Calculated properties

HSEsol gives a 2D sheet of BiSnSbTe<sub>4</sub> (bilayer, one layer rotated by 180°, Te over deeper-lying Te) a calculated band gap of 0.70 eV.

revPBE+D3(BJ) predicts that a 2D sheet of Zn<sub>2</sub>PBr (bilayer, 180° twist, Br on top of P) has a calculated band gap of 0.26 eV.

vdW-DF-cx gives AuIrNb<sub>6</sub> [Pm-3] (periodic 1/1 multilayer) a calculated band gap of 0.00 eV.

revPBE gives monoclinic Cd₄TeSSe₂ [#8] (superlattice period 1 + 1) a calculated band gap of 0.00 eV.

DFT-LDA gives NbWS2Te2 [P3m1] a calculated band gap of 0.00 eV.

PBEsol0 gives LiNaClI [R3m] a calculated band gap of 4.91 eV.

HSEsol gives a sheet of SnS2 (two layers, turned 180°, S over S) a calculated band gap of 2.21 eV.

r2SCAN meta-GGA gives FeRuTaSc [P4mm] a calculated band gap of 0.00 eV.

optB86b-vdW predicts that HgCdS<sub>2</sub> [P3m1] has a calculated band gap of 0.19 eV.

r2SCAN meta-GGA predicts that IrPt [R-3m] (1 + 1 superlattice) has a calculated band gap of 0.00 eV.

DFT (PBEsol) predicts that Ni<sub>2</sub>Co<sub>2</sub>FeMn [P4mm] (periodic 1/1 multilayer) (remark: doubtful) has a calculated band gap of 0.00 eV.

DFT-LDA predicts that GaLiSe<sub>2</sub> [P-3m1] has a calculated band gap of 0.53 eV. Experiment gives GaLiSe2 (Pna21) a band gap of 3.3 eV (powder, diffuse reflectance).

WC gives a 2D sheet of C (two monolayers in the same orientation, carbon above carbon) a calculated band gap of 0.00 eV.

HSE06@PBE predicts that Cd<sub>3</sub>MgS<sub>4</sub> [P-43m] has a calculated band gap of 2.46 eV.

HSEsol gives a sheet of MgCl2 (two layers, turned 180°, Cl over Cl) a calculated band gap of 7.22 eV.

DFT-LDA predicts that TaYSiGe [Pmc2<sub>1</sub>] (periodic 1/1 multilayer) has a calculated band gap of 0.00 eV.

HSE06@PBE predicts that MgSiS3 [Cc] has a calculated band gap of 3.74 eV.

DFT-LDA gives a 2D sheet of GaInSe<sub>2</sub> (two monolayers in the same orientation, selenium above selenium) a calculated band gap of 1.21 eV.

DFT (PBE) gives a 2D sheet of ZrTe<sub>2</sub> (2L, θ = 0°, Te aligned over a deeper Te atom) a calculated band gap of 0.00 eV.

DFT (PBEsol) predicts that Cs2V2I3Br3 [P-3m1] (2 + 2 superlattice) (remark: not the ground state) has a calculated band gap of 0.26 eV.

DFT (PBEsol) gives Ni2MnFe [P-6m2] (4 + 4 superlattice) a calculated band gap of 0.00 eV.

HSE06@PBE predicts that a sheet of Tl2O has a calculated band gap of 1.47 eV.

WC predicts that LiRbSe [P4/nmm] has a calculated band gap of 2.27 eV.

PBE+D3(BJ) gives a 2D sheet of Bi<sub>2</sub>Se<sub>2</sub>Te (bilayer, parallel stacking, Se over Bi) a calculated band gap of 0.84 eV.